compound  space group  experiment  method  atomic volume [Å3/atom]
Au3 Cs1 Se2  C2/m  Au3 Cs1 Se2 (P-3m1): volume 29.64 Å³/atom (diffraction)  GAM  36.7
MoRh6Sn  P4/mmm  -  vdW-DF3-opt1  14.5
Ga5 In1 Se3 Te3  Cm  -  HSE06+D3  28.9
Co1 In1 La2  Cmcm  -  PET-OMat-S (machine-learned potential)  27.5
Ni4 Ta3  I4/mmm  -  GGA-PBEsol  13.5
ordered Hg0.25Zn0.75Te  Pmm2  -  PET-OMat-S (machine-learned potential)  31.2
Ga5PAs2Sb2  I-4m2  -  HSE  24.7
16H polytype of cadmium(II) iodide  P6_3mc  volume 35.47 Å³/atom (diffraction)  HSE06+D3  37.2
Nb4Cr3  P6/mmm  -  HISS  15.1
ordered Si0.5Ge0.5O2  C2  -  rigid-ion Morse (force field)  13.4
I2 Mg2 Se1  P-3m1  -  optB86b-vdW  28.2
Ag2 I6 Rh1  R-3  -  DFT-LDA  29.3